hybrid DFT (HSE06) run on orthorhombic PbPu (space group Cmmm, No. 65) finished: volume = 29 Å³ per atom
DFT (PBEsol) run on orthorhombic Mg2Sr2SiGe (space group Pmma, No. 51) finished: volume = 25 Å³ per atom
PET-OMat-S (machine-learned potential) run on tetragonal Ga2Nb3 (space group P4/mbm, No. 127) finished: volume = 17 Å³ per atom [measured: volume = 16.77 Å³/atom (diffraction)]
DFT (PBEsol) run on cubic Ga4Ni4Ru3FeMn4 (space group P-43m, No. 215) finished: volume = 12 Å³ per atom
optB88-vdW run on tetragonal ZnCuSrGe2 (space group I-4m2, No. 119) finished: volume = 20 Å³ per atom
PET-OMat-S (machine-learned potential) run on triclinic Fe3As2O8 (space group P-1, No. 2), (001) in-plane biaxial strain of -2% finished: volume = 13 Å³ per atom
DFT (r2SCAN) run on B7Bi3As2Sb2 (space group R3m) finished: volume = 18 Å³ per atom
optB86b-vdW+U run on Cu2CdSiSe4 (space group I-42m) finished: volume = 23 Å³ per atom
HSE03 run on orthorhombic CrV (space group Imma, No. 74) finished: volume = 12 Å³ per atom
PET-OMat-S (machine-learned potential) run on tetragonal AgPd2 (space group I4/mmm, No. 139) finished: volume = 16 Å³ per atom
CHGNet 0.3.0 (machine-learned potential) run on tetragonal InAg2SbSe4 (space group I-4m2, No. 119), (001) in-plane biaxial strain of +1% finished: volume = 24 Å³ per atom
DFT (r2SCAN) run on orthorhombic CrZrSi4C6 (space group Pmm2, No. 25), under uniaxial strain of -3% in the [001] direction finished: volume = 11 Å³ per atom
MACE-MPA-0 (machine-learned potential) run on Ru2CuNiAl4 (space group P4mm) finished: volume = 13 Å³ per atom
DFT (PBEsol) run on monoclinic Zn2HgCdTe4 (space group Pm, No. 6), Pm atomic arrangement with 46% mixed pairs finished: volume = 31 Å³ per atom
DFT (r2SCAN) run on hexagonal Al3PdPt2Hf3 (space group P-62m, No. 189) finished: volume = 17 Å³ per atom
DFT (PBEsol) run on tetragonal V5TiGe2 (space group P-4m2, No. 115), pressurized to 12 GPa finished: volume = 13 Å³ per atom